Computed values

| formula | symmetry | lab value | theory | remark | result |
|---|---|---|---|---|---|
| rubidium peroxide | No. 71 | density 3.65 g/cm³ (273 K) | r²SCAN+rVV10 | - | calculated density 3.92 g/cm³; E_hull (compound itself excluded from the hull) -96 meV per atom; energy of cohesion 3.02 eV/atom |
| Cs2ZrI6 | P-3m1 | - | r²SCAN+rVV10 | - | calculated density 4.80 g/cm³; E_hull (compound itself excluded from the hull) 18 meV per atom; energy of cohesion 3.26 eV/atom |
| LuBN2 | R-3m | - | GGA-PBE | - | volume per atom 13.5 Å3/atom |
| hexagonal zirconium monophosphide | No. 194 | ZrP (Fm-3m): volume 18.30 Å³/atom (diffraction) | r²SCAN | - | volume per atom 18.7 Å3/atom |
| lithium peroxide | No. 58 | - | r²SCAN, of the electrons alone, at long wavelengths | - | refractive index n 1.590; linear birefringence 0.141 |
| CaSbS₂I | No. 12 | - | r²SCAN | - | electron density-of-states effective mass 1.29 m_0; m*e along the lightest axis 0.19 m_0; m*e along the heaviest axis 4.31 m_0; interband spacing to the next-higher band at the electron band edge 1.05 eV; hole density-of-states effective mass 1.84 m_0; lowest hole effective mass in any crystal direction 0.72 m_0 |
| MgHgSe₂ | No. 122 | - | r²SCAN+rVV10 | - | hole effective mass in the heaviest direction 1.01 m_0; vertical energy spacing from the valence band edge to the next band below 0.04 eV; smallest splitting between the lowest and next conduction bands near the conduction band minimum 1.93 eV; smallest energy separation to the next band among states near the valence band maximum 0.00 eV |
| pyrite-type NiS2 | Pa-3 | formation enthalpy -131.4 kJ/mol (298 K) | r²SCAN | - | formation energy -0.43 eV/atom |
| ThGeWO7 | R3m | - | r²SCAN | - | formation energy -2.62 eV/atom |
| HgTi₂Si₂N₅ | No. 156 | - | r²SCAN+rVV10, for the best-conducting or the mean polarisation | - | lowest plasmon excitation energy (polarization-averaged or polarized along the best-conducting direction) 14.82 eV |
| Sr5Ca3Si4 | Pm | - | r²SCAN | - | volume per atom 31.0 Å3/atom |
| Tl₂Se₄Cl | No. 5 | - | r²SCAN+rVV10 | - | calculated density 5.99 g/cm³; E_hull (compound itself excluded from the hull) 51 meV per atom; energy of cohesion 2.81 eV/atom |
| ScAsP₄ | No. 11 | - | r²SCAN | - | theoretical Kane energy EP of the lowest direct interband transition 0.32 eV |
| pyrite-type osmium ditelluride | - | - | r²SCAN+rVV10 | - | total magnetic moment per atom 0.00 μB/atom |
| copper(I) selenide | No. 96 | - | a learned potential, Reuss's bound at 300 K, on a structure that the potential relaxed and DFT didn't | - | Reuss bulk modulus at 300 K from a machine-learning interatomic potential 77.5 GPa |
| CaSi₂H₄I₂ | No. 12 | - | rev-vdW-DF2 | - | formation energy -0.51 eV/atom |
| SnAs | F-43m | - | r²SCAN+rVV10 | - | calculated density 5.03 g/cm³; energy of cohesion 3.09 eV/atom; density of states at the Fermi energy 1.083 per eV per atom |
| Cs2AlH5 | I4mm | - | HSE | - | theoretical Eg 2.89 eV |
| NH₄InBr₂ | No. 216 | - | r²SCAN+rVV10 | - | volume per atom 15.6 Å3/atom |
| Na₅Ge(PO₄)₃ | No. 155 | - | r²SCAN | - | volume per atom 11.7 Å3/atom |
| B2 LuIr | - | volume 18.50 Å³/atom (diffraction) | r²SCAN | - | volume per atom 18.6 Å3/atom |
| CoBe3 | Pm-3m | - | r²SCAN | - | volume per atom 8.3 Å3/atom |
| Pb₃SnSe₃I₂ | No. 160 | - | r²SCAN+rVV10 | - | calculated density 6.96 g/cm³; E_hull (compound itself excluded from the hull) 25 meV per atom; energy of cohesion 3.27 eV/atom |
| Ca₃Y(BO₃)₃ | No. 8 | - | r²SCAN | - | calculated density 3.29 g/cm³; energy of cohesion 6.58 eV/atom |
| 4H-cadmium iodide | - | - | HSE06 with spin-orbit coupling | - | overall single-axis fraction of the CBM spin texture (HSE06) 50 %; difference between the minimum direct gap and the fundamental gap (HSE06+SOC) 0.23 eV; valley splitting at the valence band maximum (HSE06) 0.000 meV |
| ScMoZn₄ | No. 216 | - | r²SCAN | - | volume per atom 15.2 Å3/atom |
| Ti₅Al₂C₂N | No. 166 | - | linear response in PBEsol | - | electron-phonon coupling constant λ 0.23 |
| Zr₃GeO₇ | No. 160 | - | r²SCAN | without LO-TO splitting | highest phonon wavenumber at q = 0 (without LO–TO splitting) 690 cm-1 |
| La2Al2I | P-6m2 | - | r²SCAN+rVV10 | - | spin polarization of the current (negative for minority spin) 0.0 % |
| TlCa₂SbTe₄ | No. 65 | - | DFT-LDA | - | static dielectric constant κ 67.4 |
| Nb₂Bi | No. 129 | - | r²SCAN | - | total magnetic moment per atom 0.00 μB/atom |
| ReCoC | No. 186 | - | r²SCAN | - | formation energy 0.27 eV/atom |